DFT results

optB88-vdW run on tetragonal carbon disulfide (CS2) (#136) finished: volume = 26.2 Å^3/atom
SevenNet-l3i5 (machine-learned potential) run on orthorhombic MnPbSb2O8 (#65) finished: volume = 13.0 Å^3/atom
SOGGA11 run on L12 TiCo3 finished: volume = 12.3 Å^3/atom; vs measured: volume 11.80 Å³/atom (diffraction)
GGA-PBEsol run on zircon-type LuCrO4, FM spin arrangement finished: volume = 12.5 Å^3/atom; vs measured: LuCrO4 (I41/amd): volume 12.76 Å³/atom (diffraction)
PET-OMat-S (machine-learned potential) run on rhombohedral Sc3Co4Zn (#166) finished: volume = 14.2 Å^3/atom
GGA-PBEsol run on monoclinic aluminum niobate (AlNbO4) (#13) finished: volume = 10.0 Å^3/atom
MACE-MPA-0 (machine-learned potential) run on trigonal VCrGaC (#164) finished: volume = 11.7 Å^3/atom
r²SCAN run on monoclinic CoPtTi2Si4 (#6) finished: volume = 14.2 Å^3/atom
GGA-PBEsol run on orthorhombic strontium plumbate (SrPbO3) (#74) finished: volume = 14.7 Å^3/atom; vs measured: SrPbO3 (Pnma): volume 14.54 Å³/atom (diffraction)
r²SCAN run on cubic Ba4Pt (#221) (remark: doubtful) finished: volume = 51.8 Å^3/atom
optB88-vdW run on rhombohedral MgTa2Pt4Zn (#166) finished: volume = 16.3 Å^3/atom
HSE run on monoclinic Pb2Cd2SSe3 (#8) finished: volume = 25.3 Å^3/atom
GGA-PBEsol run on MoZrCSi (R3m), at 3 GPa finished: volume = 14.0 Å^3/atom
SevenNet-0+D3(BJ) (machine-learned potential) run on orthorhombic ordered Sn0.5Ge0.5O2 (#65) finished: volume = 11.0 Å^3/atom
r²SCAN run on wolframite-type manganese molybdate (#13), under biaxial strain of -2.25% in the (001) plane finished: volume = 10.9 Å^3/atom; vs measured: unstrained MnMoO4 (C2/m): volume 14.23 Å³/atom (diffraction)
MACE-MPA-0 (machine-learned potential) run on orthorhombic Nb6MoPd (#65) finished: volume = 17.5 Å^3/atom
rev-vdW-DF2 run on monoclinic silver dithionate (AgSO3) (#12) finished: volume = 15.8 Å^3/atom
GGA-PBEsol run on orthorhombic Sc3Mn2PtGe3 (#38), FM spin arrangement finished: volume = 16.0 Å^3/atom
GGA-PBEsol run on rhombohedral WMoSi3C5 (#160) finished: volume = 11.3 Å^3/atom
r²SCAN run on tetragonal La3Fe2O7 (#139) finished: volume = 13.0 Å^3/atom
GGA-PBEsol run on rhombohedral TaNb2WC4 (#166), R-3m configuration, 40% heteroatomic pairs finished: volume = 10.8 Å^3/atom
rVV10 run on triclinic C8H28F6N2O4V2 (#2), P = 0.5 GPa finished: volume = 8.4 Å^3/atom
PET-OMAD-S (machine-learned potential) run on orthorhombic Hg5MgSe5Te (#25) finished: volume = 29.4 Å^3/atom
r²SCAN run on CeCoGeH (P4/nmm), -2.4% biaxial strain in the (110) plane finished: volume = 14.1 Å^3/atom; vs measured: unstrained CeCoGeH (P4/nmm): volume 15.78 Å³/atom (diffraction)
PET-OMAD-S (machine-learned potential) run on Ag2CuSbSe4 (Pmm2) finished: volume = 25.1 Å^3/atom
GGA-PBEsol run on cubic Ag4SbBi (#216) finished: volume = 20.4 Å^3/atom
rev-vdW-DF2 run on rhombohedral CaSbTe3 (#148) finished: volume = 36.1 Å^3/atom
SevenNet-0 (machine-learned potential) run on W2CoNi4Cu (P4/mmm) finished: volume = 12.1 Å^3/atom
HSE run on orthorhombic strontium stannate (SrSnO3) (#74), P = 10 GPa finished: volume = 12.5 Å^3/atom; vs measured: SrSnO3 (Pnma) at ambient pressure: volume 13.13 Å³/atom (diffraction)
r2SCAN+SOC run on tetragonal La2Zn5Ga3 (#115) finished: volume = 19.5 Å^3/atom
GGA-PBEsol run on tetragonal W2Ir4CuNi (#129) finished: volume = 13.7 Å^3/atom
r²SCAN run on trigonal Ge3Si2C (#156), uniaxial strain ∥ [0001]: -3% finished: volume = 17.8 Å^3/atom